Calculations on CaZn<sub>2</sub>Sb<sub>2</sub> (P-3m1, #164) with GGA-PBE yield a DOS within ~0.2 eV of E<sub>F</sub> of 0.040 states/eV per atom.
With GGA-PBE, we obtain for CsRbPb2Br6 (P4/mmm) (remark: doubtful: it includes the strain energy of another functional's geometry) a heat of formation of -1.36 eV per atom.
Calculations on rock-salt AlAs (Fm-3m) with GFN1-xTB (tight binding) yield an average volume per atom of 16.6 A^3/atom. As measured, AlAs (F-43m) has a volume of 22.67 Å³/atom (diffraction).
With r²SCAN, we obtain for FeSi-type RhSn ([110] axis strained uniaxially by -0.5%) a mass density of 10.73 g/cm3, a mean distance to the closest neighbouring atom of 2.694 angstrom, a distance from rhodium to the closest atom in its first coordination shell of 2.691 angstrom, a maximum distance from Rh to its first-shell neighbors of 3.182 angstrom and a mean strain normal to the load axis of 0.166 %.